{"compound": "BiScS₃", "space_group": "No. 11", "method": "r2SCAN+rVV10", "computed minimum direct band gap [eV]": 1.960}
{"compound": "arsenopyrite-type FeAsTe", "method": "HSE06 hybrid DFT", "computed minimum direct band gap [eV]": 1.665}
{"compound": "Na₂CuSbS₄", "space_group": "No. 121", "method": "HSE06 hybrid DFT", "computed minimum direct band gap [eV]": 1.989}
{"compound": "K₂AlInO₄", "space_group": "No. 10", "system": "at the lattice parameters of K₂ScInO₄", "method": "HSE06 hybrid DFT", "computed minimum direct band gap [eV]": 3.955}
{"compound": "Sr₂AlVO₆", "space_group": "No. 225", "system": "at the lattice parameters of Sr₂AlTaO₆", "method": "DFT-LDA", "computed minimum direct band gap [eV]": 1.321}
{"compound": "LiZrIrSi", "space_group": "No. 216", "method": "HSE06 hybrid DFT", "computed minimum direct band gap [eV]": 2.805, "harmonic average of the effective mass of holes over crystal directions [mₑ]": 0.607, "Voigt–Reuss–Hill shear modulus [GPa]": 86.76, "Young's modulus (Voigt–Reuss–Hill average) [GPa]": 223.7, "elastic modulus C11 [GPa]": 259.8, "elastic modulus C12 [GPa]": 135.3}
{"compound": "Al7As4Sb3", "space_group": "R3m", "method": "DFT (PBEsol)", "computed minimum direct band gap [eV]": 0.492}
{"compound": "Pt₂Ge₂TeS", "space_group": "No. 4", "system": "20 GPa", "method": "PBE0-1/3+SOC", "computed minimum direct band gap [eV]": 2.367}
{"compound": "CaCd₂ZnSe₄", "space_group": "No. 160", "method": "evGW0@PBEsol", "computed minimum direct band gap [eV]": 1.782}
{"compound": "BaCu₂O₄", "space_group": "No. 88", "method": "r2SCAN+D3(BJ)", "computed minimum direct band gap [eV]": 1.048}
{"compound": "ScZrTaO₆", "space_group": "No. 102", "method": "HSE06 hybrid DFT", "computed minimum direct band gap [eV]": 5.077}
{"compound": "CsRbOsO₂F₄", "space_group": "No. 8", "system": "+3% biaxial strain in (001), no Poisson relaxation", "method": "B1WC", "computed minimum direct band gap [eV]": 2.958}
{"compound": "rock-salt ZnO", "system": "+0.75% axial strain in the [001] direction", "method": "DFT (PBEsol)", "computed minimum direct band gap [eV]": 2.165, "measured": "unstrained ZnO (P63mc): band gap 3.35 eV (300 K)"}
{"compound": "zinc-blende BeSe", "space_group": "No. 216", "system": "+1% biaxial strain in (001), no Poisson relaxation", "method": "HSE06 hybrid DFT", "computed minimum direct band gap [eV]": 5.208, "measured": "unstrained BeSe (zincblende, F-43m): smallest direct gap 5.5 eV (direct gap at zone centre)"}
{"compound": "CsLiHgSe₂", "space_group": "No. 119", "method": "rSCAN", "computed minimum direct band gap [eV]": 1.330}
{"compound": "MoSe₂", "space_group": "No. 187", "method": "HSE06 hybrid DFT", "computed minimum direct band gap [eV]": 1.906, "measured": "MoSe2 (P63/mmc): smallest direct gap 1.47 eV (single crystal, optical absorption)"}